Computed values

Crystal  Space group  System  Theory  Mean atomic volume [Å3/atom]  experiment
Y3ZrAs4  Cmmm, no. 65  -  HSE06  23.1  -
SrYMg4Ir2  Amm2, no. 38  -  MACE-MPA-0 (machine-learned potential)  22.9  -
ordered Ta0.5Nb0.5Pd3  P-6m2, no. 187  -  r²SCAN  15.3  -
LaTa2Sn2  I4/mmm  -  GGA-PBEsol  23.3  -
AgAu4PdSn2  Pm, no. 6  -  GGA-PBEsol  18.0  -
Mn3Fe3Ga2  Pmmm, no. 47  -  GGA-PBEsol  11.6  -
Na6CrS4  P6_3mc, no. 186  ferromagnetic  r²SCAN  21.6  -
BaCo2Si  P6_3/mmc, no. 194  (0001) biaxial strain, ε = -1.2%  PET-OMat-S (machine-learned potential)  20.1  -
IrCoAl2  P4/mmm, no. 123  (001) biaxial strain, ε = +2%  r²SCAN  12.8  -
PdPtAu7  P-31m, no. 162  -  GGA-PBEsol  16.4  -
titanium carbide (TiC)  P-6m2, no. 187  -  HSE06  10.6  TiC (Fm-3m): volume = 10.13 Å³/atom (diffraction)
Ti4PdCu  I422, no. 97  -  GGA-PBEsol  15.6  -